A15 Ti3Hg: calculated and measured properties

### Lattice constant a
| source | value | notes |
|---|---|---|
| PBE | 5.195 Å | calculated |
| r2SCAN | 5.177 Å | calculated |
| PBEsol | 5.121 Å | calculated |
| measured | 5.189 Å | A15, gamma phase, 540-760 C |
| measured | 5.187 Å | A15 |

### Volume
| source | value | notes |
|---|---|---|
| HISS | 17.13 Å³/atom | calculated |
| CHGNet 0.3.0 (machine-learned potential) | 17.81 Å³/atom | calculated |
| LAK | 18.03 Å³/atom | calculated |
| WC | 16.94 Å³/atom | calculated |
| PET-OMAD-S (machine-learned potential) | 16.75 Å³/atom | calculated |
| r2SCAN | 17.33 Å³/atom | calculated |
| r²SCAN+rVV10 | 17.08 Å³/atom | calculated |
| PBE | 17.52 Å³/atom | calculated |
| PBEsol | 16.79 Å³/atom | calculated |
| RPBE | 18.14 Å³/atom | calculated |
| rMS-RPBEl | 17.43 Å³/atom | calculated |
| HSE06 | 17.25 Å³/atom | calculated |
| PET-OMat-S (machine-learned potential) | 17.57 Å³/atom | calculated |
| rVV10 | 17.78 Å³/atom | calculated |
| measured | 17.44 Å³/atom | diffraction |